DFT results

trigonal Bi4P2Se3 (P-3m1, #164) | PET-MAD-S 1.6+D3(BJ) (machine-learned potential) (remark: without LO-TO splitting) | highest Γ-point phonon frequency: 255 cm^-1
InGaAl2N4 (R3m), -3.6% biaxial strain in the (0001) plane | GGA-PBEsol | atomic volume: 11.2 A^3/atom
tetragonal CaNiAgSi2 (I-4m2, #119) | DFT-LDA | atomic volume: 16.3 A^3/atom
Ta2W4Ti (R-3m) | optB86b-vdW | N(E) within ~0.2 eV of E_F: 0.973 states/eV per atom
tetragonal TaAgZnIn (P4mm, #99), at the lattice parameters of ZrAgZnIn | r²SCAN | mean nearest-neighbor separation: 2.847 Å | mean bond length between the Ta site and its 13 nearest neighbours: 3.041 Å
Ti3Zn2In (Cmmm) | GGA-PBEsol | formation energy: -0.21 eV atom⁻¹
rhombohedral Lu2Sc3AgSe8 (R3m, #160) | MACE-MPA-0 (machine-learned potential) | wavenumber of the lowest-lying optical phonon at the Brillouin zone centre (negative if imaginary): 46.67 cm^-1
rock-salt magnesium sulfide | PET-MAD-S 1.6 (machine-learned potential) (remark: without LO-TO splitting) | highest Γ-point phonon frequency: 240 cm^-1 [measured: highest zone-centre phonon 240 cm⁻¹ (infrared spectroscopy)]
tetragonal PtCu (P4/mmm, #123), at the lattice parameters of PtPd | r²SCAN | bulk resistivity at room temperature: 11.3 uOhm cm
triclinic Al3GaO4 (P1, #1), uniaxially strained by -2.4% along [001] | SCAN+rVV10 | ΔE vs. the undeformed cell: 3.726 meV/atom | σ (uniaxial, tension positive): -3.242 GPa
tetragonal ScZn2Ge (P4/mmm, #123) | r²SCAN | formation energy: -0.44 eV atom⁻¹
2H-tungsten disulfide (P6_3/mmc, #194), uniaxially strained by +1% along [1-100] | r2SCAN+D3(BJ) | unit cell dimension a: 3.191 Å | unit-cell edge length c: 12.38 Å | density: 7.591 g/cm³ | mean nearest-neighbor separation: 2.405 Å | shortest S–neighbor distance in the first coordination shell: 2.405 Å | first-shell S bond distance (max.): 2.414 Å [measured: unstrained WS2 (2H, P63/mmc): a = 3.154 Å; unstrained WS2 (hexagonal, P63/mmc): density 7.6 g/cm³ (298 K)]